Ge2Si3Sn (space group P3m1), (0001) biaxial strain, ε∥ = +3.6%, ε⊥ = 0 by PBEsol0 → calculated band gap 0.0 eV
Cd5S2Se2Te (space group I-4m2) by GGA-PBEsol → hole effective mass (harmonic mean over directions) 0.166 m₀, G_VRH 15.68 GPa, aggregate Young's modulus Y (VRH) 42.81 GPa, C11 80.70 GPa, C12 33.38 GPa
MoNbS2Se2 (space group P3m1), biaxially strained by -0.8% in the (0001) plane by PBE+D3(BJ) → lattice parameter a 3.260 Å, cell parameter along the c axis 12.34 Å, ρ_calc 6.009 g/cm3, average nearest-neighbor distance ⟨dNN⟩ 2.470 Å, shortest Se–neighbor distance in the first coordination shell 2.534 Å, longest Se bond length in the first coordination shell 2.579 Å
Ba2LaO6Ta (space group C2/m) by TPSS (remark: doubtful) → hole effective mass (harmonic mean over directions) 1.545 m₀
N4NbSc2Ta (space group P3m1), biaxially strained by +1.2% in the (11-20) plane by GGA-PBE → V/N 11 A^3/atom
InGa3TeSe3 (space group P3m1) by PBE+D3(BJ) → C13 10.49 GPa, C33 37.32 GPa, C44 9.28 GPa, isotropic Poisson ratio (VRH) 0.251
GeHf2O8Sn (space group Immm), at a pressure of 7.5 GPa by GGA-PBE → V/N 11 A^3/atom
S10Ta3V (space group Pmm2) by GGA-PBE → longest Ta bond length in the first coordination shell 2.672 Å
TbCo2Ga3 (space group Cmcm) by GGA-PBE → V/N 16 A^3/atom
niobium(IV) telluride, sheet by LDA → DOS within ~0.2 eV of EF 1.203 states/eV per atom, mean 2D Young's modulus 28.75 N/m
PtNi5 (space group C2/m) by GGA-PBE → calculated band gap 0.0 eV
CO6Si2 (space group C222), at a pressure of 12 GPa by HSE06@PBE → calculated lowest direct band-gap energy E_dir 8.107 eV
trirutile-type Al2O6Te by MACE-MPA-0 (machine-learned potential) (remark: without LO-TO splitting) → highest-frequency Γ mode without LO–TO splitting 748 cm-1
V10Fe2CdSn3 (space group Pmmm) by GGA-PBE → highest spin moment of any atom 2.020 μB
AuClTe2 (space group Cmcm), at a pressure of 1.5 GPa by GGA-PBEsol → V/N 25 A^3/atom [experiment: AuClTe2 (Cmcm) at ambient pressure: volume = 26.16 Å³/atom (diffraction)]
Be4I5Br3 (space group P1) by r2SCAN+D3(BJ) → V/N 32 A^3/atom
CsHf2O6Sc (space group Amm2) by MACE-MPA-0+D3(BJ) (machine-learned potential) → bulk elastic modulus 136 GPa
ordered RuGe0.75Si0.25 (space group R3), biaxially strained by -1.5% in the (0001) plane by r²SCAN → lattice parameter a 6.746 Å, cell parameter along the c axis 8.353 Å, ρ_calc 9.840 g/cm3, average nearest-neighbor distance ⟨dNN⟩ 2.426 Å, shortest Ge–neighbor distance in the first coordination shell 2.426 Å, longest Ge bond length in the first coordination shell 2.989 Å
cesium trichlorotitanate(III) (space group P6_3/mmc), biaxially strained by -1.5% in the (0001) plane by GGA-PBE (remark: doubtful: the k-mesh, or the interpolation on it, may be too coarse) → highest spin moment of any atom 0.896 μB
SSeSn, sheet by GGA-PBEsol (remark: doubtful) → E_vac − E_CBM 5.5 eV
Na2FBr (space group Pmmn), -1.6% biaxial strain in the (100) plane by GGA-PBE → total energy per atom referenced to zero strain 2.105 meV atom⁻¹, average in-plane stress (tensile positive) -0.930 GPa
m-hafnium dioxide, biaxially strained by -2.25% in the (001) plane by r²SCAN → lattice parameter a 4.978 Å, b-axis lattice constant 5.043 Å, cell parameter along the c axis 5.380 Å, ρ_calc 10.47 g/cm3, average nearest-neighbor distance ⟨dNN⟩ 2.032 Å, shortest O–neighbor distance in the first coordination shell 1.997 Å [experiment: HfO2 (P21/c): a = 5.117, b = 5.175, c = 5.291 Å (on the paper's own axes); unstrained HfO2 (monoclinic, baddeleyite type, P21/c): density = 10.108 g/cm³ (298 K, X-ray density)]
CdSnTe2 (space group Cmmm), [010]–[001] shear strain: +3% by SevenNet-l3i5 (machine-learned potential) → total energy per atom referenced to zero strain 1.194 meV atom⁻¹, τ_shear 0.414 GPa
Ge2Pt3SiTi3 (space group I-4m2) by GGA-PBEsol → V/N 17 A^3/atom
CdCu2O4Sn (space group P4mm) by optB88-vdW → DOS within ~0.2 eV of EF 0.306 states/eV per atom
InAl3O6 (space group R-3), R-3 order with 12% unlike pairs by LDA (remark: doubtful: it includes the strain energy of another functional's geometry) → energy relative to the R3 ordering with 50% unlike pairs 9.367 meV atom⁻¹
Cl12Cs3Pt2Rb (space group P-4m2), [001]–[100] shear strain: +6.75% by r²SCAN (remark: without LO-TO splitting) → highest-frequency Γ mode without LO–TO splitting 333 cm-1
Ba2Hf3O9Sr (space group Cmmm) by vdW-DF-cx (remark: doubtful) → hole effective mass (harmonic mean over directions) 1.216 m₀
Ca6GaN5 (space group P6_3/mcm) by r2SCAN+D3(BJ) → C13 32.22 GPa, C33 169.0 GPa, C44 17.88 GPa, isotropic Poisson ratio (VRH) 0.308
NbO2 (space group I41/amd), +3% biaxial strain in the (001) plane, other dimensions held by GGA-PBEsol → average nearest-neighbor distance ⟨dNN⟩ 2.062 Å, shortest Nb–neighbor distance in the first coordination shell 2.062 Å, longest Nb bond length in the first coordination shell 2.118 Å
hexagonal graphite (carbon), [1-100]–[11-20] shear strain: +1.12% by vdW-DF-cx (remark: without LO-TO splitting) → highest-frequency Γ mode without LO–TO splitting 1604 cm-1 [experiment: unstrained C (hexagonal graphite, P63/mmc): highest zone-centre phonon = 1588 cm⁻¹ (298 K, E1u mode, infrared-active, infrared reflectance)]
AlAsGa3P3 (space group Cm) by WC → hole effective mass (harmonic mean over directions) 0.194 m₀